{"formula": "Ba2RuRhGe2", "sg": "P-4m2", "case": "+0.5% uniaxial strain along [100]", "xc": "SCAN+rVV10", "calculated band gap Eg [eV]": 0.00}
{"formula": "calcium tin sulfide CaSnS2", "sg": "P4/nmm, no. 129", "case": "initialized as orthorhombic Pmn2_1", "xc": "PET-OMat-S (machine-learned potential)", "energy difference ΔE with respect to the P21/m phase [meV per atom]": 0.08}
{"formula": "Au4Zn3", "sg": "I4/mmm", "xc": "r²SCAN", "remark": "without LO-TO splitting", "ω_max(Γ) [1/cm]": 173}
{"formula": "gallium aluminum phosphide GaAlP2", "sg": "P2_1/m, no. 11", "xc": "r²SCAN", "remark": "without LO-TO splitting", "ω_max(Γ) [1/cm]": 465}
{"formula": "SiSH2", "sg": "Cm, no. 8", "xc": "r²SCAN+rVV10", "calculated direct band gap [eV]": 2.631}
{"formula": "Mo-Rh-Al compound MoRh3Al2", "sg": "P4/mmm, no. 123", "xc": "rSCAN", "remark": "doubtful: it includes the strain energy of another functional's geometry", "heat of formation [eV atom⁻¹]": -0.80}
{"formula": "Li2Sc2Se3Te", "sg": "C2, no. 5", "xc": "r²SCAN", "remark": "doubtful", "hole eff. mass (directional harmonic avg.) [mₑ]": 2.754}
{"formula": "AuSiAs", "sg": "R3m, no. 160", "xc": "GW (G0W0@r²SCAN)", "calculated direct band gap [eV]": 1.953}
{"formula": "CaMnBr5Cl", "sg": "P1, no. 1", "xc": "LDA", "maximum site-projected spin moment [μ_B]": 2.885}
{"formula": "Pb6CdSTe6", "sg": "R3m, no. 160", "xc": "MACE-MPA-0 (machine-learned potential)", "remark": "without LO-TO splitting", "ω_max(Γ) [1/cm]": 206}
{"formula": "TaAs", "sg": "P-6m2", "xc": "GGA-PBEsol", "atomic volume [Å³ per atom]": 17.1}
{"formula": "Pt-Au compound PtAu", "sg": "P4/mmm, no. 123", "case": "(3+3) SL", "xc": "HSEsol", "electronic density of states near the Fermi level (within about 0.4 eV) [states/eV per atom]": 0.652}
{"formula": "Ge4S7Te", "sg": "Pm, no. 6", "case": "same cell size and shape as Hf4S7Te", "xc": "r²SCAN+D3(BJ)", "average nearest-neighbour interatomic distance [Å]": 2.493, "average first-shell bond length around the Ge site [Å]": 2.501}
{"formula": "titanium tungsten chromium carbide TiWCrC3", "sg": "P3m1, no. 156", "case": "same cell size and shape as TiWTaC3", "xc": "r²SCAN", "remark": "without LO-TO splitting", "ω_max(Γ) [1/cm]": 643}
{"formula": "Mg4Se3Te", "sg": "Cm, no. 8", "case": "under uniaxial strain of +1% in the [010] direction, other dimensions fixed", "xc": "HSE", "calculated direct band gap [eV]": 2.940}
{"formula": "t-ZrO2", "case": "(100)-plane biaxial strain: +1%", "xc": "WC", "calculated direct band gap [eV]": 4.125, "experiment": "ZrO2 (tetragonal, P42/nmc): smallest direct gap = 5.87 eV (film, nanostructure, 5 nm layers in Al2O3 nanolaminate, Al2O3 absorption subtracted, optical transmission and reflection)"}
{"formula": "Hf-Pd-Ir compound Hf2PdIr", "sg": "Fm-3m, no. 225", "xc": "WC", "electronic density of states near the Fermi level (within about 0.2 eV) [states/eV per atom]": 0.788}
{"formula": "Pb2Cd3S3Te2", "sg": "R3m", "xc": "r²SCAN", "atomic volume [Å³ per atom]": 32.6}
{"formula": "Pt-Rh-Al compound Pt2Rh3Al5", "sg": "P4/mmm, no. 123", "xc": "MACE-MPA-0 (machine-learned potential)", "remark": "without LO-TO splitting", "ω_max(Γ) [1/cm]": 335}
{"formula": "Zr2N2O", "sg": "I4/mmm, no. 139", "xc": "v2-sregTM", "calculated direct band gap [eV]": 2.127}
{"formula": "NiAs-type NbS", "xc": "OFR2", "atomic volume [Å³ per atom]": 15.4, "experiment": "volume = 15.42 Å³/atom (diffraction)"}
{"formula": "Al4P2AsSb", "sg": "Pmm2", "xc": "r²SCAN", "heat of formation [eV atom⁻¹]": -0.55}
{"formula": "barium ruthenium cadmium hydride BaRuCdH6", "sg": "Cm, no. 8", "xc": "PET-OMAD-S+D3(BJ) (machine-learned potential)", "heat of formation [eV atom⁻¹]": -0.31}
{"formula": "cadmium zinc telluride Cd3Zn2Te5", "sg": "R3m, no. 160", "case": "ε_[11-20] = -1.5%, uniaxial", "xc": "GGA-PBEsol", "lowest zone-center optical phonon frequency (negative if imaginary) [1/cm]": 21.82}
{"formula": "lanthanum iridium arsenide LaIrAs", "sg": "I4_1md, no. 109", "case": "(100)-plane biaxial strain: -2%", "xc": "r²SCAN", "atomic volume [Å³ per atom]": 21.8}
{"formula": "Zr3TiP2Se4", "sg": "Pm, no. 6", "xc": "HSE06+D3(BJ)", "calculated band gap Eg [eV]": 0.00}
{"formula": "palladium indium oxide PdInO2", "sg": "P6_3/mmc, no. 194", "xc": "r²SCAN", "crystallographic density Dx [g/cm3]": 7.512, "average nearest-neighbour interatomic distance [Å]": 2.053, "lattice constant a [Å]": 3.222, "unit-cell edge length c [Å]": 12.45, "average nearest-neighbor distance at the 6-coordinate In site [Å]": 2.159}
{"formula": "RbLiZnS2", "sg": "C2/c", "case": "+4.5% biaxial strain in the (100) plane, other dimensions held", "xc": "r²SCAN", "lowest zone-center optical phonon frequency (negative if imaginary) [1/cm]": 37.87, "direction-averaged optical dielectric constant": 3.920, "n∞ (orientational average)": 1.980}
{"formula": "Ba2LaZrO6", "sg": "C2/m", "case": "-1.6% uniaxial strain along [010]", "xc": "GGA-PBEsol", "atomic volume [Å³ per atom]": 16.3}
{"formula": "TlMgInI2Br4", "sg": "C2, no. 5", "xc": "LDA", "atomic volume [Å³ per atom]": 32.8}
{"formula": "Sc2Si4O11", "sg": "P-1", "xc": "MACE-MPA-0+D3(BJ) (machine-learned potential)", "polycrystalline shear modulus in the Voigt-Reuss-Hill approximation [GPa]": 33.06, "Hill-averaged Young's modulus [GPa]": 86.62, "polycrystalline Poisson's ratio ν (Hill average)": 0.310}
{"formula": "Pd-Ni-Zn-Cd compound Pd2Ni4ZnCd5", "sg": "I4/mmm, no. 139", "xc": "rev-vdW-DF2", "remark": "doubtful: it includes the strain energy of another functional's geometry", "ΔH_mix relative to PdNi2Zn3 (P4/mmm) and PdNi2Cd3 (P4/mmm) [meV per atom]": 11.27}